We ran MACE-MPA-0 (machine-learned potential) on ordered Hf0.25Ti0.75Si in P21/m (+3% (001) biaxial strain) and found that its V/N is 16.1 A^3/atom.
When Sr2TiSnO6 in I4/m (+1% axial strain in the [110] direction) is calculated with SevenNet-0 (machine-learned potential), the V/N is 13.0 A^3/atom.
When BaGaGeH in P3m1 is calculated with r2SCAN, the V/N is 21.5 A^3/atom.
Experiment gives InN (P63mc) at ambient pressure a volume of 15.39 Å³/atom (diffraction). We ran SCAN on rock-salt InN in Fm-3m (at 10 GPa) and found that its V/N is 11.9 A^3/atom.
We ran PET-OMAD-S (machine-learned potential) on K2RbBiCl6 in Fm-3m (under 4.5 GPa) and found that its V/N is 31.3 A^3/atom.
When In6Ga6TeS2Se9 in P31m (+2.4% biaxial strain in the (0001) plane) is calculated with PBE+D3(BJ), the V/N is 28.0 A^3/atom.
Measurements on MgGeO3 (C2/c) find a volume of 10.88 Å³/atom (293 K, diffraction). When MgGeO3 in P4mm is calculated with MACE-MPA-0+D3(BJ) (machine-learned potential), the V/N is 11.2 A^3/atom.
When ordered Ga0.8In0.2N in Immm is calculated with PET-OMat-S (machine-learned potential), the V/N is 10.5 A^3/atom.
In experiments on SiO2 (C2221), the volume is 15.08 Å³/atom (diffraction). When orthorhombic tridymite (SiO2) in C2221 is calculated with rigid-ion Morse (force field), the V/N is 15.2 A^3/atom.
When Ge2SiC in P-6m2 (under 2 GPa) is calculated with r2SCAN+rVV10, the V/N is 20.0 A^3/atom.
When ScNb3 in P2/m is calculated with PBEsol, the V/N is 18.3 A^3/atom.
When ZrWSe4 in P2/m is calculated with GFN1-xTB (tight binding) (remark: doubtful: it relaxed to a cell whose proportions differ from the given one's by over 8%), the V/N is 21.1 A^3/atom.
Experiment gives unstrained CuWO4 (P-1) a volume of 11.02 Å³/atom (diffraction). We ran CHGNet 0.3.0+D3(BJ) (machine-learned potential) on CuWO4 in P-1 (-1.5% biaxial strain in the (010) plane) and found that its V/N is 11.1 A^3/atom.
We ran PBEsol on ordered Sn0.5Si0.5O2 in Cc and found that its V/N is 16.6 A^3/atom.
When Al3As2P in P3m1 is calculated with PBE, the V/N is 22.6 A^3/atom.
When Tl2CsScF6 in I4/m (at 2 GPa) is calculated with SevenNet-0 (machine-learned potential), the V/N is 20.3 A^3/atom.